Calculated properties

PET-OMAD-S (machine-learned potential) predicts that tin replacing indium (SnIn) (12-fold site) in ordered In0.6Ga0.4 (I4/mmm) (substitution level 1/15) has a substitution energy of 0.04 eV.

r²SCAN predicts that a sheet of Zr3TiS8 has an electron affinity of 5.52 eV.

PET-OMAD-S (machine-learned potential) predicts that the Ga2AlIn3P3As3 (010) surface (Cm) (film 18.3 angstroms in thickness) has a surface energy of 0.51 J/m2.

r2SCAN+rVV10 predicts that a (10-10) film of La (about 10 Å thick, with Li for the outermost La) has a work function of 3.29 eV.

PBE predicts that phosphorus replacing oxygen (PO) (4-fold site) in HInO2 (Pmn21) (substitution level 1/16) has a net spin moment of the cell of 1 μB and a largest spin moment on one atom of 0.231 μB.

SevenNet-0+D3(BJ) (machine-learned potential) predicts that wurtzite boron phosphide has a formation energy of -0.46 eV/atom. In the lab, BP (cubic, F-43m) shows a formation enthalpy of -27.6 kcal/mol (298 K).

r2SCAN+rVV10 gives lead replacing gallium (PbGa) in ordered In0.5Ga0.5P (Pmn21) (biaxial ε∥ = -2.25% on (001), doping level 1/8) (remark: doubtful: it includes the strain energy of another functional's geometry) a substitution energy of 2.40 eV.

PW91 gives the L11 CuNi (10-10) surface (film 5.7 angstroms in thickness) a theoretical band gap of 0.00 eV.

PBE gives a neutral indium vacancy (VIn) (site 2 of 2) in GaIn2ScO6 (R3) (40-atom simulation cell) a net spin moment of the cell of 2.998 μB and a largest spin moment on one atom of 0.377 μB.

PBEsol predicts that B2 CoHf (Pm-3m) (remark: doubtful) has a net magnetic moment of 0.31 μB/atom.

r2SCAN+rVV10 predicts that ordered Ta0.8Nb0.2C (R-3m) has a density of states within about 0.4 eV of the Fermi level of 0.320 states/eV per atom.

LDA predicts that rock-salt YN (Fm-3m) (remark: doubtful: the gap is so narrow that the bands may be crossed or inverted) has a theoretical smallest direct gap of 0.436 eV. Measurements on it find a smallest direct gap of 1.45 eV (powder, optical absorption edge).

PBE predicts that the FeCo (010) surface (Cmme) (film 5.9 angstroms in thickness) has a density of states within about 0.2 eV of the Fermi level of 1.003 states/eV per atom, a spin polarisation near the Fermi level of -55.52 % and a largest spin moment on one atom of 2.625 μB.

LDA gives selenium replacing tellurium (SeTe) in ordered Mg0.5Cd0.5Te (P-4m2) (substitution level 1/16) (remark: doubtful: it includes the strain energy of another functional's geometry) a substitution energy of -0.42 eV.

PBEsol gives Al2GaInN4 (Cm) a volume of 11.9 Å³/atom.

rev-vdW-DF2 gives 2H-molybdenum ditelluride (P63/mmc) (remark: doubtful) a hole mass (harmonic mean over directions) of 1.349 m_e.